crystal; symmetry; functional; remark; result; lab value
bismuth germanate; I-43d; revTPSS; -; lattice constant a 10.557 Å; a = 10.524 Å (diffraction)
antifluorite potassium oxide; -; HSE; -; theoretical band gap 3.11 eV; -
dysprosium vanadate; I41/amd; LAK; -; "isotropic shear modulus 52.7 GPa; isotropic Young's modulus 141 GPa; isotropic Poisson's ratio 0.335; elastic constant C11 251 GPa; elastic constant C12 55.0 GPa; elastic constant C13 92.3 GPa"; C11 242 GPa, C12 50 GPa (tetragonal I4_1/amd, 298 K, Brillouin scattering)
bismuthinite (Bi2S3); Pnma; vdW-DF2; -; "lattice constant a 12.056 Å; lattice constant b 4.149 Å; lattice constant c 11.577 Å"; a = 11.354, b = 3.991, c = 11.188 Å (diffraction, on the paper's own axes)
gadolinium hexaboride; Pm-3m; r²SCAN; -; formation energy -0.50 eV/atom; -
double perovskite barium gadolinium niobate; I4/m; r²SCAN; -; "lattice constant a 5.992 Å; lattice constant c 8.561 Å"; a = 5.996, c = 8.515 Å (powder, 295 K, combined synchrotron X-ray and neutron Rietveld refinement)
Rh2S3; Pbcn; optB86b-vdW; -; formation energy -0.56 eV/atom; formation enthalpy -262.47 kJ/mol, or -0.54406 eV/atom (298 K)
pyrochlore Y2Ti2O7; Fd-3m; vdW-DF3-opt2; -; "isotropic shear modulus 106 GPa; isotropic Young's modulus 269 GPa; isotropic Poisson's ratio 0.271; elastic constant C11 346 GPa; elastic constant C12 120 GPa; elastic constant C13 120 GPa"; C11 329.5 GPa (single crystal, resonant ultrasound spectroscopy)
cubic boron phosphide; -; vdW-DF2; -; TO phonon at Γ 772 cm⁻¹; zone-centre TO phonon 24.6 THz
α-iron tetraphosphide; -; HSEsol; -; volume 13.9 Å³/atom; FeP4 (C2221): volume 14.13 Å³/atom (diffraction)
tetragonal thallium indium ditelluride; I4/mcm; MS2; -; "lattice constant a 8.461 Å; lattice constant c 7.164 Å"; a = 8.494 Å
D03 Fe3Ga; Fm-3m; MS2; -; "isotropic shear modulus 91.7 GPa; isotropic Young's modulus 232 GPa; isotropic Poisson's ratio 0.264; elastic constant C11 225 GPa; elastic constant C12 133 GPa; elastic constant C13 133 GPa"; -
W5B21; P63/m; AM05; -; bulk modulus 299 GPa; -
rock-salt RbH; Fm-3m; vdW-DF3-opt2; -; volume 26.1 Å³/atom; volume 27.35 Å³/atom (298 K, diffraction)
alpha-lanthanum sulfide; -; AM05; -; volume 24.2 Å³/atom; volume 25.78 Å³/atom (diffraction)
antifluorite rubidium oxide; -; HSE; -; formation energy -0.85 eV/atom; formation enthalpy -78.9 kcal/mol (marked doubtful in source)
Lu1 Ni1; Pnma; rev-vdW-DF2; -; volume 18.3 Å³/atom; -
Sr2YTaO6; P21/c; PBE0; -; theoretical band gap 6.28 eV; optical gap 4.7 eV (at room temperature, from the onset of optical absorption)
B1 silver fluoride; -; GGA-PBE; without LO-TO splitting; highest zone-center phonon frequency 159 cm-1; zone-centre TO phonon 176 cm⁻¹ (low temperature)
Na1 Sb1; P21/c; GGA-PBEsol; -; "lattice constant a 6.715 Å; lattice constant b 6.328 Å; lattice constant c 12.362 Å; cell angle β 117.52 degrees"; a = 6.8, b = 6.34, c = 12.48 Å (experimental cell quoted from Crystal Structures 1, on the paper's own axes)
AlB2-type titanium diboride; P6/mmm; r²SCAN+D4; -; volume 8.4 Å³/atom; volume 8.55 Å³/atom (diffraction)
1T-chromium ditelluride; P-3m1; PBE0; -; volume 26.4 Å³/atom; -
C15 YFe2; -; revPBE+D3; -; lattice constant a 7.160 Å; a = 7.363 Å
CsCl-type RuGa; -; HSE; -; spin moment of Ru 0.00 μB; -